Nb2Co5Rh in I4/mmm / DFT-r2SCAN / volume: 12 Å³ per atom
CsHf2N3 in P-3m1 / DFT (LDA) (remark: doubtful: it includes the strain energy of another functional's geometry) / formation energy: -1.9 eV per atom
SiO2 in P6322 / DFT-PBEsol (remark: doubtful: the cells may differ in a second way, such as a distortion that only some of them made, so their differences needn't come from the stated change) / mean electronic relative permittivity: 2.177 [lab value: SiO2 (α-quartz, P3121): electronic permittivity 2.4]
Pb8SSe3Te4 in R-3m / DFT-HSE06 / mean electron effective mass: 0.15 electron masses
InSn7 in I-42m / DFT-HSE06 (remark: without LO-TO splitting) / highest zone-center phonon frequency: 147 cm⁻¹
MnFe2Ru in I4/mmm / optPBE-vdW / bulk modulus: 280 GPa
BaGa in R-3m, uniaxial [11-20] strain of +3%, laterally clamped / PET-OMat-S (machine-learned potential) / energy relative to the unstrained cell: 4.230 meV/atom / uniaxial stress, positive in tension: 1.055 GPa
Ca4Fe in Pm-3m, at the lattice parameters of Ca4Pt / DFT-PBEsol / net magnetic moment: 0.4 μB per atom
TaNiSi in F-43m / HISS / elastic constant C44: 96.08 GPa / Poisson's ratio (Hill average): 0.317 / longitudinal speed of sound in a polycrystal: 5.773 km/s / transverse speed of sound in a polycrystal: 2.992 km/s / elastic Debye temperature: 407.6 K
H2HgNCl in Pmma, -0.5% uniaxial deformation along [010] / HSE06+D3 / calculated smallest direct gap: 3.971 eV
Ga3AlAs3Sb in R3m / GFN1-xTB (tight binding) / volume: 25 Å³ per atom
Mn5Ge in Cmmm / optB86b-vdW (remark: doubtful: it includes the strain energy of another functional's geometry) / formation energy: -0.1 eV per atom
MoAu6Al in P4/mmm / PET-OMat-S (machine-learned potential) (remark: not the ground state; without LO-TO splitting) / highest zone-center phonon frequency: 164 cm⁻¹
ordered Mg0.5Zn0.5S in R3m, -3% equibiaxial strain in (0001) / PBEsol+D3(BJ) / volume: 20 Å³ per atom
Na3Sr3AsSb2 in P-62m / rVV10 / volume: 31 Å³ per atom
Na3AuO in Pm-3m, +3% biaxial strain in the (001) plane, other dimensions held / WC / energy relative to the unstrained cell: 10.03 meV/atom / mean in-plane stress, positive in tension: 2.607 GPa
K2H2S in I4/mmm / DFT-PBEsol / bulk modulus: 21 GPa
Cd2Zn2SSe3 in P3m1 / DFT-PBEsol (remark: without LO-TO splitting) / highest zone-center phonon frequency: 310 cm⁻¹
Zr3PdAu5Al3 in Imm2 / AM05 / density of states within about 0.4 eV of the Fermi level: 0.325 states/eV per atom
Sb4Te4SeS in P2/m / rVV10 (remark: without LO-TO splitting) / highest zone-center phonon frequency: 171 cm⁻¹
TaSc2Ru3 in P4/mmm / SCAN / density of states within about 0.2 eV of the Fermi level: 0.282 states/eV per atom
ordered Sn0.5Ge0.5Se2 in P-42c / PET-OMat-S (machine-learned potential) / bulk modulus: 20 GPa
Au in Fm-3m, +3% uniaxial strain along [001] / HISS / volume: 18 Å³ per atom [lab value: unstrained Au (Fm-3m): volume 16.88 Å³/atom (293 K, diffraction)]
In4N3P in Cm / DFT-r2SCAN / mean distance from N to its 4 nearest neighbours: 2.213 Å
PbRu2O6 in P-31m / DFT-PBEsol (remark: without LO-TO splitting) / highest zone-center phonon frequency: 614 cm⁻¹
LaAuSO2 in P21, -2.4% equibiaxial strain in (001) / evGW0@r2SCAN / calculated band gap: 3.1 eV
Cs2CdS2 in Ibam / r2SCAN+D3(BJ)-ATM / formation energy: -1.3 eV per atom
Ni2AuGa in P4/mmm / PBEsol+DMFT / largest lasting moment of a d shell in the paramagnet: 0.086 μB / largest instantaneous moment of a d shell: 0.988 μB / mass enhancement of the quasiparticles: 1.473
Ni4HgSb in C2/m / MACE-MPA-0 (machine-learned potential) / volume: 14 Å³ per atom
hexagonal Gd2O2S / DFT-PBEsol / largest spin moment on one atom: 6.780 μB [lab value: ordered moment 6.78 μB (powder, for Gd, 1.8 K, magnetisation plateau above 12 T)]
NbHf5C6 in P-3m1 / DFT-PBEsol / lowest optical phonon at the zone centre (negative if imaginary): 76.10 cm⁻¹
Sc4As3S in Cmmm, +1% equibiaxial strain in (001) / PET-MAD-S 1.6 (machine-learned potential) / volume: 20 Å³ per atom